Simulation summary

HSE06 run on Ta4Al3 (space group P6/mmm), tungsten-for-tantalum substitution (8-fold site), on 1 of 16 sublattice sites finished: N(E) within ~0.4 eV of EF = 0.602 states/eV per atom
r2SCAN run on CaCo2SiP (space group I4mm), Ru substituting for Co, 1 in 10 finished: N(E) within ~0.4 eV of EF = 0.515 states/eV per atom
HSE03 run on Ba4GeP (space group Fddd), neutral phosphorus vacancy, calculated in a cell of 24 atoms finished: N(E) within ~0.4 eV of EF = 0.586 states/eV per atom
HSE06 run on Ir7Ga (space group Fm-3m), neutral iridium on the gallium site, calculated in a cell of 32 atoms finished: N(E) within ~0.4 eV of EF = 0.538 states/eV per atom
rMS-RPBEl run on In4Sb3Se (space group I-42m) finished: N(E) within ~0.4 eV of EF = 0.291 states/eV per atom
optB86b-vdW run on InSnSb2 (space group R-3m), gallium-for-indium substitution, on 1 of 7 sublattice sites finished: N(E) within ~0.4 eV of EF = 0.524 states/eV per atom
r2SCAN run on YTi2Co2 (space group I4/mmm) finished: N(E) within ~0.4 eV of EF = 0.785 states/eV per atom
OFR2 run on LaInAl (space group P31m) finished: N(E) within ~0.4 eV of EF = 0.602 states/eV per atom
r2SCAN run on Cu9Zn2Ge (space group P4/mmm), neutral germanium vacancy, calculated in a cell of 48 atoms finished: N(E) within ~0.4 eV of EF = 0.288 states/eV per atom
PBEsol run on MoAsP (space group P1) finished: N(E) within ~0.4 eV of EF = 0.217 states/eV per atom, mixing energy relative to MoP2 and MoAs2 in the Cmc21 structure = 21.63 meV per atom
HSE06 run on Mg2YSnN (space group P4/mmm), neutral tin on the magnesium site, calculated in a cell of 30 atoms finished: N(E) within ~0.4 eV of EF = 0.089 states/eV per atom
HSE06 run on Ge2Si3C2 (space group Cm), neutral carbon on the germanium site (site 1 of 4), calculated in a cell of 42 atoms finished: N(E) within ~0.4 eV of EF = 0.079 states/eV per atom
r2SCAN run on Sc2MnPd9 (space group P4/mmm), hafnium-for-scandium substitution, on 1 of 4 sublattice sites finished: N(E) within ~0.4 eV of EF = 0.677 states/eV per atom, spin polarization near EF = -1.80 %, total magnetic moment per cell = 9.504 Bohr magnetons, largest local magnetic moment (spin contribution) = 4.247 Bohr magnetons
r²SCAN-L run on AuInSn (space group P4_2/mmc), aluminum-for-tin substitution, on 1 of 8 sublattice sites finished: N(E) within ~0.4 eV of EF = 0.360 states/eV per atom
LDA run on Sr3Fe2O4Cl2 (space group I4/mmm) finished: N(E) within ~0.4 eV of EF = 0.408 states/eV per atom, spin polarization near EF = -72.54 %, largest local magnetic moment (spin contribution) = 3.038 Bohr magnetons [lab value: ordered moment = 2.82 μB (for Fe)]
WC+SOC run on ZnIn2 (space group Fm-3m) (remark: doubtful) finished: N(E) within ~0.4 eV of EF = 0.325 states/eV per atom
LDA run on ScNiAl4 (space group P2_1/m), mercury-for-aluminum substitution (4-fold site), on 1 of 16 sublattice sites finished: N(E) within ~0.4 eV of EF = 0.351 states/eV per atom
HSE06 run on Sr6Zn5Al (space group Cmmm) finished: N(E) within ~0.4 eV of EF = 0.581 states/eV per atom
PBEsol run on IrGaAl4 (space group Fddd) finished: N(E) within ~0.4 eV of EF = 0.317 states/eV per atom
r2SCAN run on Hf3Zr3CN5 (space group Pmm2) finished: N(E) within ~0.4 eV of EF = 0.263 states/eV per atom
r2SCAN run on Hf3Co4Ge2Si2 (space group Immm) finished: N(E) within ~0.4 eV of EF = 0.591 states/eV per atom
HSE06 run on Rh2PtAl (space group I-4m2) finished: N(E) within ~0.4 eV of EF = 0.744 states/eV per atom
PBEsol run on BaZnGa (space group P-6m2), neutral zinc interstitial, calculated in a cell of 24 atoms finished: N(E) within ~0.4 eV of EF = 0.766 states/eV per atom
PBEsol run on LaY4Se5 (space group R-3m), neutral yttrium vacancy (site 1 of 2), calculated in a cell of 30 atoms finished: N(E) within ~0.4 eV of EF = 0.446 states/eV per atom
r²SCAN+rVV10+SOC run on ordered Hf0.5Zr0.5GeAs (space group P4mm), silicon-for-arsenic substitution (5-fold site), on 1 of 8 sublattice sites finished: N(E) within ~0.4 eV of EF = 0.319 states/eV per atom
BEEF-vdW run on A15 V3Co (remark: doubtful: the average over energy may be far from the value at the Fermi level itself, and can even change the other way) finished: N(E) within ~0.4 eV of EF = 1.120 states/eV per atom
r²SCAN+SOC run on ZnAl5S8 (space group F-43m), phosphorus-for-sulfur substitution (next to 3 Al and 1 Zn), on 1 of 32 sublattice sites finished: N(E) within ~0.4 eV of EF = 0.142 states/eV per atom
PBEsol run on Sc3Fe8Ga (space group Cm), platinum-for-iron substitution (site 1 of 4), on 1 of 24 sublattice sites (remark: doubtful: it relaxed to a cell whose proportions differ from the given one's by over 8%) finished: N(E) within ~0.4 eV of EF = 0.828 states/eV per atom, spin polarization near EF = -8.57 %, total magnetic moment per cell = 33.43 Bohr magnetons, largest local magnetic moment (spin contribution) = 1.746 Bohr magnetons
r²SCAN+rVV10 run on FeNiGa2 (space group P4/mmm), silicon-for-gallium substitution, on 1 of 16 sublattice sites finished: N(E) within ~0.4 eV of EF = 0.472 states/eV per atom
PBEsol run on WMnPd14 (space group P4/mmm), neutral tungsten on the palladium site (site 3 of 5), calculated in a cell of 32 atoms finished: N(E) within ~0.4 eV of EF = 0.876 states/eV per atom, spin polarization near EF = 4.62 %, total magnetic moment per cell = 7.817 Bohr magnetons, largest local magnetic moment (spin contribution) = 3.831 Bohr magnetons
r²SCAN+rVV10 run on dihafnium sulfide (Hf2S) (space group P6_3/mmc) finished: N(E) within ~0.4 eV of EF = 0.429 states/eV per atom
r²SCAN+SOC run on SrNi10Au2B6 (space group P1), small pair separation finished: N(E) within ~0.4 eV of EF = 0.432 states/eV per atom